WO2 in P63/mmc; optB88-vdW; volume per atom 11.4 A^3/atom [measured: WO2 (P21/c): volume = 11.09 Å³/atom (diffraction)]
orthorhombic TaNb$_4$N$_5$ in Amm2; PET-OMat-S (machine-learned potential); lowest Γ-point phonon frequency excluding acoustic modes (imaginary reported as negative) 107.7 cm⁻¹
trigonal MgCdZnO$_3$ in P3m1, uniaxial [1-100] strain of +0.75%; CHGNet 0.3.0 (machine-learned potential); volume per atom 11.1 A^3/atom
In3AlO6 in R3; RPBE (remark: doubtful: it includes the strain energy of another functional's geometry); formation energy from the elements -1.66 eV atom⁻¹